* intermetallic MoCu₄Al₃ in P4/mmm, no. 123: HSE06 bulk modulus 143 GPa
* YCuS₂ (yttrium copper sulfide) in P3m1, no. 156: r²SCAN mean electron mass 0.76 electron masses
* ScZrRuFe in F-43m, -1.5% biaxial strain in the (001) plane: r²SCAN (remark: without LO-TO splitting) top optical phonon 277 cm⁻¹
* Nb₂WSi₆ (niobium tungsten silicide) in C222, no. 21, lattice parameters set to V₂WSi₆ values: rev-vdW-DF2 theoretical band gap 0.00 eV
* Pb₄CdSTe₄ in R-3m, no. 166: GGA-PBEsol elastic constant C13 39.15 GPa, elastic constant C33 67.76 GPa, elastic constant C44 27.37 GPa, Poisson's ratio (Hill average) 0.314, longitudinal speed of sound in a polycrystal 3.094 km/s, transverse speed of sound in a polycrystal 1.610 km/s
* intermetallic Ni₄InSn₇ in P-43m, no. 215: r²SCAN volume 19.9 Å³ per atom
* intermetallic MnCo in Pmma, no. 51, +1% (001) biaxial strain, out-of-plane dimension fixed: r²SCAN lowest optical phonon at the zone centre (negative if imaginary) 152.3 cm⁻¹
* CaPb₂Br₅Cl in Cm, no. 8: LDA (remark: doubtful: it includes the strain energy of another functional's geometry) energy of formation -1.59 eV per atom
* V₂MoS₅Te in P3m1, no. 156: LDA density of states within about 0.2 eV of the Fermi level 0.577 states/eV per atom, spin polarisation near the Fermi level -27.70 %, largest spin moment on one atom 0.607 μB
* Na₂TiCrTe₄ (sodium titanium chromium telluride) in P2/m, no. 10: HSE06 largest spin moment on one atom 3.479 μB
* InGa₃AlSb₅ (indium gallium aluminum antimonide) in R3m, no. 160: HSE06 theoretical smallest direct gap 0.458 eV
* NaCaLaCl₆ (sodium calcium lanthanum chloride) in P3, no. 143: HSE06 volume 23.9 Å³ per atom
* Cu₄TeSe₅ in I4/m, no. 87: GGA-PBEsol (remark: without LO-TO splitting) top optical phonon 215 cm⁻¹
* MgIn₂SnN₄ (magnesium indium tin nitride) in I-42m, no. 121, lattice parameters set to MgGa₂SnN₄ values: GGA-PBEsol lowest optical phonon at the zone centre (negative if imaginary) 119.0 cm⁻¹
* CoMgSb (cobalt magnesium antimonide) in F-43m, no. 216: HSE06 density of states within about 0.2 eV of the Fermi level 0.597 states/eV per atom, mean Fermi velocity 6.771 10⁵ m/s, shear modulus (Hill average) 48.53 GPa, Young's modulus (Hill average) 125.2 GPa, elastic constant C11 171.8 GPa, elastic constant C12 62.86 GPa
* WTi3C4 in Pmm2: r²SCAN volume 10.7 Å³ per atom
* HfTa2V3C3 in P3m1: PET-OMat-S (machine-learned potential) bulk modulus 201 GPa
* Na₂LiAs (sodium lithium arsenide) in P6₃/mmc, no. 194: r²SCAN volume 21.5 Å³ per atom
* Na₄Au₂PAs in Amm2, no. 38: HISS bulk modulus 34 GPa
* Cu₃Ir₄Ge₂ (copper iridium germanide) in P-3m1, no. 164: r2SCAN+rVV10 volume 13.1 Å³ per atom
* PdTl₂F₆ (palladium thallium fluoride) in Fm-3m, no. 225: r²SCAN (remark: doubtful: two programs disagree under PBEsol) static permittivity 12.6
* Ba5Ta4O15 in P-3m1, +1% biaxial strain in the (0001) plane: r²SCAN volume 14.6 Å³ per atom [experimental value: unstrained Ba5Ta4O15 (P-3m1): volume = 14.29 Å³/atom (298 K, diffraction)]
* YGa₄AlAs₆ (yttrium gallium aluminum arsenide) in P3m1, no. 156: GGA-PBEsol mean electron mass 0.08 electron masses
* PbS (lead sulfide) in P2₁/m, no. 11, at a pressure of 1.5 GPa: SOGGA (remark: doubtful) mean electronic relative permittivity 11.09, long-wavelength refractive index (mean over directions) 3.330 [experimental value: PbS (Fm-3m) at ambient pressure: refractive index = 4 (at 10600 nm, 298 K); PbS (cubic, Fm-3m) at ambient pressure: electronic permittivity = 17]